Computed values

With r²SCAN, we obtain for SrYCuSe3 in Cmcm (remark: without LO-TO splitting) a highest Γ-point phonon frequency of 209 cm^-1.
With r²SCAN, we obtain for VAu4 in I4/m (remark: without LO-TO splitting) a highest Γ-point phonon frequency of 190 cm^-1.
Calculations on Eu5Ru2O12 in C2/m with r²SCAN (remark: without LO-TO splitting) yield a highest Γ-point phonon frequency of 664 cm^-1.
With r2SCAN+rVV10, we obtain for Mg<sub>4</sub>TeSe<sub>2</sub>S in P-4m2 (remark: without LO-TO splitting) a highest Γ-point phonon frequency of 345 cm^-1.
With r²SCAN, we obtain for Nb4Co2C in Fd-3m (remark: without LO-TO splitting) a highest Γ-point phonon frequency of 654 cm^-1.
Calculations on VZrBa<sub>2</sub>O<sub>6</sub> in I4/mmm with r2SCAN+U (remark: without LO-TO splitting) yield a highest Γ-point phonon frequency of 775 cm^-1.
Calculations on AgBiS<sub>2</sub>O<sub>8</sub> in R-3 with r²SCAN (remark: has imaginary modes; without LO-TO splitting) yield a highest Γ-point phonon frequency of 1259 cm^-1.
With r²SCAN, we obtain for WSb<sub>2</sub>O<sub>6</sub> in P-1 (remark: without LO-TO splitting) a highest Γ-point phonon frequency of 985 cm^-1. Measurements on WSb2O6 (P-1) find a highest zone-centre phonon of 884 cm⁻¹ (nanostructure, 295 K, Raman).
Calculations on AgPS3 in C2/m with r²SCAN (remark: without LO-TO splitting) yield a highest Γ-point phonon frequency of 603 cm^-1.
Calculations on Al<sub>18</sub>Ta<sub>2</sub>Mg<sub>3</sub> in Fd-3m with r²SCAN (remark: without LO-TO splitting) yield a highest Γ-point phonon frequency of 423 cm^-1.
With r²SCAN, we obtain for Heusler Ru2MnSi in Fm-3m (remark: without LO-TO splitting) a highest Γ-point phonon frequency of 310 cm^-1.
With r2SCAN+rVV10, we obtain for MnNa<sub>6</sub>Se<sub>4</sub> in P6<sub>3</sub>mc (remark: without LO-TO splitting) a highest Γ-point phonon frequency of 240 cm^-1.
Calculations on MnSbSe<sub>4</sub> in P2/m with r2SCAN+rVV10 (remark: without LO-TO splitting) yield a highest Γ-point phonon frequency of 271 cm^-1.
With r2SCAN+rVV10, we obtain for Hg<sub>4</sub>SeS<sub>3</sub> in Pmn2<sub>1</sub> (remark: without LO-TO splitting) a highest Γ-point phonon frequency of 280 cm^-1.
With r2SCAN+rVV10, we obtain for TeO2 in C2/c (remark: without LO-TO splitting) a highest Γ-point phonon frequency of 699 cm^-1. As measured, TeO2 (alpha-TeO2 tetragonal, P41212) has a highest zone-centre phonon of 784 cm⁻¹ (single crystal, polarized Raman).
With r²SCAN, we obtain for RbInW2O8 in P-3m1 (remark: has imaginary modes; without LO-TO splitting) a highest Γ-point phonon frequency of 1018 cm^-1.
With r²SCAN, we obtain for Cs<sub>2</sub>Sr<sub>2</sub>C<sub>3</sub>O<sub>9</sub> in I2<sub>1</sub>3 (remark: without LO-TO splitting) a highest Γ-point phonon frequency of 1487 cm^-1.
Calculations on Na2Te in Fm-3m with r2SCAN+rVV10 (remark: without LO-TO splitting) yield a highest Γ-point phonon frequency of 162 cm^-1.
With r²SCAN, we obtain for HfCuTlS<sub>3</sub> in Cmcm (remark: without LO-TO splitting) a highest Γ-point phonon frequency of 347 cm^-1.
Calculations on tricalcium tungstate (Ca<sub>3</sub>WO<sub>6</sub>) in C2/m with r²SCAN (remark: has imaginary modes; without LO-TO splitting) yield a highest Γ-point phonon frequency of 825 cm^-1. Experimentally, Ca3WO6 (P21/c) has a highest zone-centre phonon of 811 cm⁻¹ (powder, Raman).
With r²SCAN, we obtain for AlNiY<sub>3</sub>S<sub>7</sub> in P6<sub>3</sub> (remark: without LO-TO splitting) a highest Γ-point phonon frequency of 487 cm^-1.
Calculations on GaSiO<sub>3</sub> in P-31m with r²SCAN (remark: without LO-TO splitting) yield a highest Γ-point phonon frequency of 828 cm^-1.
With r²SCAN, we obtain for Rb3PtH5 in P4/mbm (remark: without LO-TO splitting) a highest Γ-point phonon frequency of 2099 cm^-1.
With r2SCAN+rVV10, we obtain for C10H6Cl6CoN2 in P-4b2 (remark: without LO-TO splitting) a highest Γ-point phonon frequency of 3207 cm^-1.